DFT results

[r²SCAN] wurtzite BP (P63mc): shear modulus = 174 GPa, Young's modulus = 390 GPa, Poisson ratio = 0.12, density = 2.97 g/cm³, hydrostatic bulk modulus = 170 GPa, universal anisotropy index = 0.15 [observed: BP (F-43m): shear modulus 136 GPa, Young's modulus 324 GPa, Poisson's ratio 0.15 (polycrystal, derived from nanoindentation modulus and X-ray bulk modulus), density 2.9 g/cm³, bulk modulus 172 GPa]
[r²SCAN] La4IrO7 (C2/m): hydrostatic bulk modulus = 118 GPa
[r2SCAN+rVV10] BaSrPd (P3m1): states at the Fermi level = 0.39 per eV per atom
[r²SCAN] NaPdF4 (P21/c): mean spins with what they induce (Pd) = 1 μB